Computed values

- YAuIn (P-62m), (10-10) surface, 19.8 Å film: HSE06 near-Fermi-level density of states (DOS, window half-width ≈ 0.2 eV) 0.429 states/eV per atom
- AlCo3Pt2, (110) slab, about 8 Å thick ({110} on the underlying tetragonal axes), with Cu for the outermost Al: r²SCAN magnetic moment 1.05 μ_B/atom
- Ga2NiRh3 (P4/mmm), (110)-oriented surface, 6.3 Å film: HSE06 magnetic moment 0.34 μ_B/atom
- AgAlSe2 (silver aluminum diselenide) (R-3m), (11-20)-oriented surface, 5.6 Å film: HSE06 calculated band-gap energy 2.22 eV; vs lab value: bulk AgAlSe2 (I-42d): band gap 2.7 eV (powder, diffuse reflectance)
- Fe2MnNi2Pd, (110) slab, about 7 Å thick (on the ordered crystal's own axes), with Pt for the outermost Mn: HSEsol near-Fermi-level density of states (DOS, window half-width ≈ 0.2 eV) 0.322 states/eV per atom, degree of spin polarisation around E_F -42.09 %, largest on-site spin moment 3.947 μ_B
- Ti4Ir3 (P-1): r²SCAN+SOC near-Fermi-level density of states (DOS, window half-width ≈ 0.4 eV) 0.748 states/eV per atom
- S6Sb3Sc (P2_1/m), In on the Sc site, 1 in 4: HSE06+D3(BJ) (remark: doubtful: it includes the strain energy of another functional's geometry) ΔE_sub 4.48 eV
- AlF6LiRb2 (P-3m1), Si on the Al site, 1 in 6: r²SCAN+D3(BJ) ΔE_sub 5.98 eV
- SnGePbSi5 (Cm): TPSS near-Fermi-level density of states (DOS, window half-width ≈ 0.4 eV) 0.083 states/eV per atom
- HfGeO4 (hafnium germanate) (Cmmm): LAK (remark: doubtful: it includes the strain energy of another functional's geometry) E_f -2.84 eV atom⁻¹
- Ag12Ga3Sn (P4/mmm), Si on the Ga site (site 2 of 2), 1 in 6: r²SCAN+SOC (remark: doubtful: the k-mesh, or the interpolation on it, may be too coarse) near-Fermi-level density of states (DOS, window half-width ≈ 0.4 eV) 0.329 states/eV per atom
- Au4Ti (I4/m), Hf on the Au site, 4.17% Hf: HISS near-Fermi-level density of states (DOS, window half-width ≈ 0.4 eV) 0.335 states/eV per atom
- Fe3Al2B2 (Cmmm): PBEsol+DMFT maximum PM-phase persistent d-shell moment 0.623 μ_B, max. instantaneous d moment 1.775 μ_B, quasiparticle mass enhancement 1.836
- rock-salt cerium monoxide, neutral missing Ce atom, 32-atom cell, Ce-rich: r²SCAN+D3(BJ)+SOC (remark: doubtful: it includes the strain energy of another functional's geometry) E_form 2.77 eV
- Mg7PbS4Se2Te2 (I4mm): PET-OMat-S (machine-learned potential) V/N 22.2 Å³/atom
- CMo6N7Nb2 (P3m1), Bi on the Mo site (site 2 of 6), 16.7% Bi: PBEsol a-axis length 2.915 Å, c-axis length 23.80 Å, ⟨d_NN⟩ (dopant site, 6-fold coordination) 2.724 Å, change in cell volume per atom 8.900 %
- Hf2TiSi2 (P4/mbm): PBEsol+DMFT maximum PM-phase persistent d-shell moment 0.336 μ_B, max. instantaneous d moment 1.641 μ_B, quasiparticle mass enhancement 1.163
- Rh3GeBi2 (Cmc21), (100) surface, 5.8 Å film: rev-vdW-DF2 calculated band-gap energy 0.00 eV
- RbTl3Ta2S2Br10 (Pmm2): r²SCAN E_f -1.26 eV atom⁻¹
- U2N2Te (I4/mmm), (101) surface, 7.3 Å film: PBEsol surface energy per unit area 1.33 J/m²
- CrMoV2 (P4/mmm): HSE06 near-Fermi-level density of states (DOS, window half-width ≈ 0.2 eV) 0.633 states/eV per atom, average electron speed at the Fermi level 6.217 10⁵ m/s
- Ir3Zn7 (C2/m), (100)-oriented surface, 20.0 Å film: HSE06 (remark: doubtful: it includes the strain energy of another functional's geometry) surface energy per unit area 1.81 J/m²
- ordered Bi2S1.5Se1.5 (Pmc2_1), (110)-oriented surface, 7.8 Å film: PBEsol ionization potential 5.36 eV
- Sc4HfCu5 (P4/mmm): MS1 near-Fermi-level density of states (DOS, window half-width ≈ 0.2 eV) 0.767 states/eV per atom
- MgYPd (Pnma), (001) surface, 17.1 Å film: HSE06 vacuum work function 3.05 eV
- Au2Al, (110) film, about 10 Å thick, with Ag for the outermost Au: r²SCAN near-Fermi-level density of states (DOS, window half-width ≈ 0.2 eV) 0.259 states/eV per atom
- Mo2ReSSe5 (Cm): HSE06+D3(BJ) (remark: doubtful: it includes the strain energy of another functional's geometry) E_f -0.58 eV atom⁻¹
- chalcopyrite magnesium germanium diphosphide, As on the Mg site, 1 in 8: r²SCAN (remark: doubtful) ΔE_sub 3.32 eV
- CoPtO4 (I41md), Fe substituting for Co, 1 in 4: r²SCAN (remark: doubtful) ΔE_sub -0.83 eV
- CrNbSi (P-62m), (10-10)-oriented surface, 22.8 Å film: r²SCAN (remark: doubtful) vacuum work function 4.26 eV
- Co5Ga4Ge (P4/mmm): PBEsol min. optical phonon freq. at Γ (imag. as negative) 63.92 cm⁻¹
- Ba3Pb5 (Cmcm), (100)-oriented surface, 11.1 Å film: PBEsol vacuum work function 2.53 eV